Crystal	Symmetry	Theory	Calculated electronic band gap [eV]	measured
O2 Zn1	Pa-3	GW (G0W0@r²SCAN)	5.1	O2 Zn1 (Pa-3): band gap = 4.5 eV (nanostructure, optical measurement)
Mg4GaBi2	P1	HSE06 hybrid DFT	0.0	-
BaAg2F6	C2/c	r2SCAN meta-GGA	1.3	-
S1 Se1	Fddd	HSE06 hybrid DFT	2.0	-